{"formula": "demicheleite-(I) (bismuth thioiodide)", "case": "(0 1 0) facet, 8.3 Å thick layer", "measured": "bulk BiSI (Pnma): band gap = 1.63 eV (band-edge photoluminescence peak at room temperature)", "xc": "PBE", "calculated electronic band gap [eV]": 1.9}
{"formula": "Zn₆SSe₅", "sg": "Cm", "case": "(0 1 0) facet, 18.1 Å thick layer", "xc": "HSE06@PBE", "calculated electronic band gap [eV]": 2.5}
{"formula": "Ge₅C₃", "sg": "Cm", "xc": "PBEsol", "calculated electronic band gap [eV]": 0.0}
{"formula": "BaCaTiO₄", "sg": "I4mm", "xc": "r2SCAN", "calculated electronic band gap [eV]": 2.2}